[GGA-PBEsol] ordered Al2Se2Te0.5S0.5 in Pmm2, No. 25, -1.5% biaxial strain in the (100) plane: electron band mass = 0.31 m₀
[HSE] Br3Cs2I2In3 in C2/m, No. 12: volume = 45.7 Å³ per atom
[BEEF-vdW] MnPtCu2 in P4/mmm, at 2.5 GPa: N(E) within ~0.2 eV of EF = 0.322 states/eV per atom, average Fermi velocity = 5.716 10⁵ m/s, electron spin polarization in an energy window around EF = -35.12 %, largest single-site spin moment (m_max) = 3.940 μ_B
[GGA-PBEsol] Ti3W2 in R-3m, No. 166: formation energy = -0.02 eV per atom
[N12] Ca4Pb2Zn in R-3m, No. 166: Voigt–Reuss–Hill shear modulus = 19.83 GPa, modulus of elasticity (Hill average) = 48.97 GPa, elastic tensor component C11 = 58.57 GPa, elastic tensor component C12 = 18.96 GPa, elastic tensor component C13 = 15.12 GPa, elastic tensor component C33 = 61.38 GPa
[r²SCAN] AsBiGaLa in C2221, No. 20, at 0.5 GPa: volume = 26.5 Å³ per atom
[GGA-PBEsol] silver niobate (AgNbO3) in C2/m, No. 12: density ρ = 5.797 g/cc, mean NN distance = 1.941 Å, unit-cell edge length a = 9.505 Å, c = 7.168 Å, lattice angle β of the conventional cell = 93.10 degrees, Ag-site bond length averaged over the 2 nearest neighbours = 2.084 Å; vs experiment: AgNbO3 (phase not stated): density 6.8 g/cm³ (theoretical (X-ray) density)
[r²SCAN] CoInMgZr in F-43m, No. 216, on the lattice of MgZrIrIn: mean NN distance = 2.857 Å, Co-site bond length averaged over the 8 nearest neighbours = 2.857 Å
[SCAN] O8P2RbTa in C2/m, No. 12, +1.5% uniaxial strain along [001] (remark: doubtful): electron band mass = 1.30 m₀
[HSE] MnS3Se3Sn2 in Cm, No. 8, +1.5% biaxial strain in the (001) plane, other dimensions held: calculated energy band gap = 0.29 eV
[r²SCAN] CaSiS3 in Pm-3m: Poisson's ratio (Voigt–Reuss–Hill average) = 0.267, longitudinal wave speed cL in a polycrystal = 6.930 km s⁻¹, polycrystalline transverse sound velocity = 3.906 km s⁻¹, Debye temperature derived from elastic moduli = 481.5 K
[GGA-PBEsol] Pt7Cu in Fm-3m, at 2.5 GPa: volume = 14.5 Å³ per atom; vs experiment: Pt7Cu (Fm-3m) at ambient pressure: volume 14.77 Å³/atom (diffraction)
[PBEsol+SOC] MgO3V in Cmcm, No. 63: net spin moment = 0.20 μB per atom
[optB88-vdW] CoPdTi2 in P4/mmm, No. 123: N(E) within ~0.2 eV of EF = 1.304 states/eV per atom, average Fermi velocity = 2.105 10⁵ m/s
[GGA-PBEsol] TiSSe, sheet, +4% uniaxial strain in its plane, at right angles to a shortest lattice vector (remark: without LO-TO splitting): maximum zone-center phonon frequency (no LO-TO splitting) = 358 cm-1
[BEEF-vdW] O8Pd4Sr in R-3m, No. 166: volume = 15.7 Å³ per atom
[rev-vdW-DF2] ordered Ti0.75Zr0.25S0.75Se1.25 in Cm, No. 8, at 4 GPa: calculated energy band gap = 0.00 eV
[rVV10] C7H11NO4 in P21, No. 4, at 2 GPa: lowest ω_opt(Γ) (< 0 if imaginary) = 41.21 cm-1
[r²SCAN] YRh4Si6 in I-42m: density ρ = 6.271 g/cc, mean NN distance = 2.387 Å, unit-cell edge length a = 6.385 Å, c = 8.691 Å, Rh-site bond length averaged over the 8 nearest neighbours = 2.525 Å
[rVV10] Pt2SSe5V in P3m1, No. 156, no spin: N(E) within ~0.4 eV of EF = 0.552 states/eV per atom, energy relative to the ferromagnetically initialized configuration = 217.4 meV per V atom
[r2SCAN+rVV10] molybdenum trioxide (MoO3) in Cmcm, No. 63, +1% uniaxial strain along [100]: unit-cell edge length a = 3.787 Å, b lattice parameter = 13.95 Å, c = 3.727 Å, density ρ = 4.859 g/cc, mean NN distance = 1.796 Å, d_min(O–first shell) = 1.669 Å; vs experiment: unstrained MoO3 (Pnma): density 4.69 g/cm³ (298 K)
[vdW-DF2] HfS4Se2Zr2 in Cm, No. 8 (remark: doubtful: it includes the strain energy of another functional's geometry): formation energy = -1.65 eV per atom
[r²SCAN] CdCuHf in P-62m, No. 189: formation energy = -0.07 eV per atom
[r²SCAN] Co6TaTi in Fm-3m, No. 225: density ρ = 10.59 g/cc, mean NN distance = 2.527 Å, unit-cell edge length a = 7.149 Å, Ta-site bond length averaged over the 12 nearest neighbours = 2.527 Å
[GGA-PBEsol] Cd5HgS3Se2Te in Cm, No. 8, -1.6% biaxial strain in the (001) plane (remark: doubtful: the gap is so narrow that the bands may be crossed or inverted): calculated lowest direct band-gap energy E_dir = 0.104 eV
[mBEEF] Nb2Se5 in Pmmn, No. 59: orientationally averaged effective hole mass (harmonic average) = 0.879 m₀
[TM] Mg2Pb3S6Sn in P3m1, No. 156 (remark: doubtful: it includes the strain energy of another functional's geometry): formation energy = -0.84 eV per atom
[r²SCAN] hexagonal Fe3Ge, +2.4% uniaxial strain along [0001], other dimensions held: net spin moment = 1.93 μB per atom; vs experiment: unstrained Fe3Ge (ε (hexagonal), P63/mmc): saturation moment per atom 1.65 μB
[r²SCAN] Ba7N2Sb3 in I4/mmm, No. 139, at 4.5 GPa: unit-cell edge length a = 5.206 Å, c = 28.44 Å, density ρ = 5.836 g/cc, mean NN distance = 2.895 Å, d_min(Ba–first shell) = 2.603 Å, maximum first-shell Ba–neighbour separation r_max = 2.946 Å
[r²SCAN] FeMoTi6 in I4/mmm, No. 139, +0.75% uniaxial strain along [001]: N(E) within ~0.2 eV of EF = 1.213 states/eV per atom, E_strained − E_unstrained = 0.210 meV per atom, σ (uniaxial, tension positive) = 1.066 GPa
[r²SCAN] TaRuCoGa in F-43m, +2% biaxial strain in the (111) plane: N(E) within ~0.2 eV of EF = 0.339 states/eV per atom, average Fermi velocity = 3.807 10⁵ m/s, electron spin polarization in an energy window around EF = 95.04 %, largest single-site spin moment (m_max) = 1.193 μ_B, orbital moment of the most magnetic element = 0.048 μ_B, E_strained − E_unstrained = 14.40 meV per atom
[SevenNet-0 (machine-learned potential)] Mn4Ni5Pt in C2/m, No. 12: bulk modulus B0 = 127 GPa